DFT results

crystal  space group  case  method  result  experiment
Ti3Al5  P4/mmm  on the lattice of Ti3Pd5  PBEsol  DOS near E_F (about ±0.2 eV) 1.297 states/eV per atom  -
CoSb2  I4/mcm  -  r2SCAN  DOS near E_F (about ±0.2 eV) 0.840 states/eV per atom  -
MgZr3N  Pmmm  -1.2% biaxial strain in the (100) plane  r²SCAN+SOC  DOS near E_F (about ±0.2 eV) 0.484 states/eV per atom; strain energy E_s 4.382 meV per atom; average in-plane normal stress (+ tensile, − compressive) -3.096 GPa  -
Lu₃GeS₂  P3̄m1  -  HSE06  DOS near E_F (about ±0.2 eV) 0.241 states/eV per atom  -
WNb  P4₂/mmc  -  optB88-vdW  DOS near E_F (about ±0.2 eV) 0.971 states/eV per atom  -
YScSn₂  Amm2  -  r²SCAN+SOC  DOS near E_F (about ±0.2 eV) 0.539 states/eV per atom; ⟨v_F⟩ 4.569 10⁵ m/s  -
Ti₂InC  R3m  -  LDA  DOS near E_F (about ±0.2 eV) 0.337 states/eV per atom; ⟨v_F⟩ 4.129 10⁵ m/s  -
HfSn2  Cmcm  -1.5% biaxial strain in the (001) plane  HSE06  DOS near E_F (about ±0.2 eV) 0.277 states/eV per atom; strain energy E_s 4.529 meV per atom; average in-plane normal stress (+ tensile, − compressive) -2.225 GPa  -
ZrNb₂Pt  P4₂/mmc  -  rSCAN  DOS near E_F (about ±0.2 eV) 0.665 states/eV per atom  -
Fe₆ZnGe  P4/mmm  -1.6% biaxial strain parallel to (001)  PBEsol+SOC  DOS near E_F (about ±0.2 eV) 0.548 states/eV per atom; maximum local spin moment 2.430 μB; maximum absolute local orbital moment 0.064 μB  -
Fe₂Co  I4/mmm  -  HISS  DOS near E_F (about ±0.2 eV) 0.242 states/eV per atom; spin polarization P close to the Fermi level -11.65 %; maximum local spin moment 3.291 μB  -
Heusler NbCo₂Al  -  +4.5% shear deformation between [001] and [110]  TM  DOS near E_F (about ±0.2 eV) 0.248 states/eV per atom; ⟨v_F⟩ 3.880 10⁵ m/s; spin polarization P close to the Fermi level 99.47 %; maximum local spin moment 1.061 μB; strain energy E_s 11.15 meV per atom; shearing stress (τ) 6.147 GPa  unstrained NbCo2Al (Fm-3m): ordered moment 0.67 μB (for Co)
BaCuAs2  R-3m  -  r2SCAN  DOS near E_F (about ±0.2 eV) 0.579 states/eV per atom; direction-averaged Drude plasma frequency 4.944 eV; basal-plane Drude plasma energy ħω_p 5.589 eV; intraband plasma energy for polarisation parallel to the c axis 3.296 eV; orientation-averaged ρλ product 13.29 10⁻¹⁶ Ω m²; basal-plane resistivity scaling figure of merit (ρ_0λ) 10.93 10⁻¹⁶ Ω m²  -
SrZnSn  P6₃/mmc  -  PBEsol  DOS near E_F (about ±0.2 eV) 0.264 states/eV per atom; Voigt–Reuss–Hill shear modulus 31.37 GPa; VRH Young's modulus 75.52 GPa; ν_VRH 0.204; longitudinal sound velocity v_l (polycrystalline) 3.900 km s⁻¹; speed of sound (shear waves, polycrystal) 2.378 km s⁻¹  -
Au₄Al₃  I4/mmm  +5.4% shear deformation between [110] and [001]  vdW-DF-cx  DOS near E_F (about ±0.2 eV) 0.168 states/eV per atom  -
TaRuCo  P63/mmc  at 3 GPa  r2SCAN  DOS near E_F (about ±0.2 eV) 0.595 states/eV per atom  -
Pt₂NiCuAl₂  R3m  +2.25% shear deformation between [11̄00] and [112̄0]  HSE06  DOS near E_F (about ±0.2 eV) 0.298 states/eV per atom; strain energy E_s 0.206 meV per atom; shearing stress (τ) 0.143 GPa  -
YScPdAg  Amm2  -  r2SCAN  DOS near E_F (about ±0.2 eV) 0.644 states/eV per atom; ⟨v_F⟩ 3.978 10⁵ m/s; direction-averaged Drude plasma frequency 3.783 eV; orientation-averaged ρλ product 16.14 10⁻¹⁶ Ω m²  -
Pt₅PdGe₂Si  Amm2  -  PBEsol  DOS near E_F (about ±0.2 eV) 0.220 states/eV per atom; Voigt–Reuss–Hill shear modulus 50.91 GPa; VRH Young's modulus 141.7 GPa; ν_VRH 0.392; longitudinal sound velocity v_l (polycrystalline) 4.276 km s⁻¹; speed of sound (shear waves, polycrystal) 1.805 km s⁻¹  -
ZnAg  I4₁/amd  -  HSE06  DOS near E_F (about ±0.2 eV) 0.225 states/eV per atom; ⟨v_F⟩ 13.43 10⁵ m/s  -
Nb₂Ni  I4/mcm  +1.6% biaxial strain parallel to (100)  HSE06  DOS near E_F (about ±0.2 eV) 0.827 states/eV per atom; strain energy E_s 6.089 meV per atom; average in-plane normal stress (+ tensile, − compressive) 3.976 GPa  -
SrCu₂Ga₃  P6/mmm  -  vdW-DF3-opt1  DOS near E_F (about ±0.2 eV) 0.288 states/eV per atom  -
NiAs-type TiSe  -  -  PBEsol  DOS near E_F (about ±0.2 eV) 0.560 states/eV per atom; ⟨v_F⟩ 2.485 10⁵ m/s  -
ScZrRu₂  P4/mmm  -  HISS+SOC  DOS near E_F (about ±0.2 eV) 0.296 states/eV per atom; ⟨v_F⟩ 8.121 10⁵ m/s  -